Simulation summary

Task: estimate the r2SCAN-L result for Sc4C3 in I-43d (-1.6% biaxial strain in the (110) plane).
Answer: V/N 13 Å^3/atom

Task: estimate the DFT (r2SCAN) result for ordered Hg0.25Mg0.75S0.25Te0.75 in R3m.
Answer: V/N 31 Å^3/atom

Task: estimate the DFT (r2SCAN) result for Ag2SbInTe4 in C2.
Answer: V/N 36 Å^3/atom

Task: estimate the r2SCAN+D3(BJ) result for C10H2CuF12O4 in P-1 (at 3 GPa).
Answer: V/N 10 Å^3/atom
As measured, C10H2CuF12O4 (P-1) at ambient pressure has a volume of 12.02 Å³/atom (100 K, diffraction).

Q: What does HSE06+D3(BJ) give for C6H4S4 in P21/c (at 3 GPa)?
A: The V/N is 12 Å^3/atom.
When C6H4S4 (P21/c) at ambient pressure is measured, the volume is 13.96 Å³/atom (150 K, diffraction).

Q: What does hybrid DFT (HSE06) give for InPd5Zr in P4/mmm?
A: The V/N is 17 Å^3/atom.

Task: estimate the HSE12s result for kesterite CZGeS.
Answer: V/N 19 Å^3/atom

Q: What does EAM (force field) give for Cu6AgNi in P2/m?
A: The V/N is 13 Å^3/atom.

Q: What does r2SCAN+D3(BJ) give for Ga2InSe4 in Pm?
A: The V/N is 23 Å^3/atom.

Task: estimate the PET-OMat-S (machine-learned potential) result for Ni2TaZrSi4 in P4mm.
Answer: V/N 14 Å^3/atom

Q: What does optB86b-vdW give for AlW2C in P63/mmc?
A: The V/N is 13 Å^3/atom.

Task: estimate the DFT (PBEsol) result for ordered AgIn0.5Ga0.5O2 in P-3m1.
Answer: V/N 13 Å^3/atom